Calculated properties

We ran DFT (PBE) on rubidium gallium aluminum oxide (Rb6GaAlO6) [Cm] (-3.6% isotropic strain within the (001) plane) and found that its volume is 20.1 Å³/atom. We ran PET-MAD-S 1.6 (machine-learned potential) on CSi7 [R3] and found that its volume is 15.8 Å³/atom. We ran DFT (PBEsol) on CuAu-ordered InGaP2 [P-4m2] and found that its volume is 23.1 Å³/atom. We ran DFT (r2SCAN) on PbSnSbCl [R3m] (+1% isotropic strain within the (0001) plane) and found that its volume is 31.4 Å³/atom. When Sc3BPb (Pm-3m) is measured, the volume is 19.75 Å³/atom (diffraction). When Sc3BPb [Pm-3m] is calculated with DFT (PBE), the volume is 20.6 Å³/atom. When KSbS2 [C2/c] is calculated with MACE-MPA-0 (machine-learned potential), the volume is 31.4 Å³/atom. We ran PET-OMAD-S (machine-learned potential) on MoIrSiGe [Pmm2] (P = 3 GPa) and found that its volume is 13.7 Å³/atom. We ran PET-MAD-S 1.6 (machine-learned potential) on cadmium zinc sulfide (CdZnS2) [P3m1] (+3% isotropic strain within the (0001) plane) and found that its volume is 23.2 Å³/atom. We ran DFT-LDA on L10 NiCu (-0.8% isotropic strain within the (001) plane) and found that its volume is 10.4 Å³/atom. When potassium lanthanum silicide (KLaSi4) [Pmmm] (+1% isotropic strain within the (100) plane) is calculated with MACE-MPA-0 (machine-learned potential), the volume is 22.8 Å³/atom. When InGaNSb [Pmm2] is calculated with DFT (PBE), the volume is 22.0 Å³/atom. When Ga5InN6 [Cm] is calculated with DFT (PBEsol), the volume is 12.0 Å³/atom. We ran PET-MAD-S 1.6+D3(BJ) (machine-learned potential) on Sc4GaN5 [R3m] and found that its volume is 13.7 Å³/atom. When the Sr-Co-Al compound SrCo2Al9 [P6/mmm] is calculated with DFT (PBE), the volume is 17.6 Å³/atom. When zirconium germanide (Zr10Ge7) [P-31m] is calculated with DFT (PBEsol), the volume is 19.0 Å³/atom. When Sr2CdTeS6 [I4/m] is calculated with PET-OMat-S (machine-learned potential), the volume is 25.7 Å³/atom. When V6Co16Ge7 [Fm-3m] is calculated with DFT (PBE), the volume is 12.1 Å³/atom. We ran rigid-ion Morse (force field) on Sn3SiO8 [C2/m] and found that its volume is 11.0 Å³/atom. When lithium cobalt iron fluoride (LiCoFeF6) [P321] is calculated with PBE+U, the volume is 11.4 Å³/atom. We ran DFT (PBE) on ScGe2TaO6 [Fm-3m] (P = 16 GPa) and found that its volume is 12.0 Å³/atom. When gold gallium sulfide (AuGaS2) [P3m1] is calculated with PBE+D3(BJ), the volume is 21.3 Å³/atom. When barium rhodium niobium oxide (Ba3RhNbO7) [I4mm] is calculated with MACE-MPA-0 (machine-learned potential), the volume is 15.6 Å³/atom. When tantalum sulfide (Ta2S5) [C2/m] (P = 2 GPa) is calculated with rev-vdW-DF2, the volume is 24.5 Å³/atom. We ran DFT (PBE) on KLiHI [P4mm] (+3% isotropic strain within the (100) plane) and found that its volume is 29.9 Å³/atom.